Bi3Re3O11 (Pn-3): theory against experiment

Band gap
- calculated, r2SCAN: 0.00 eV
- lab: 0 eV (KSbO3-type cubic, metallic, no gap)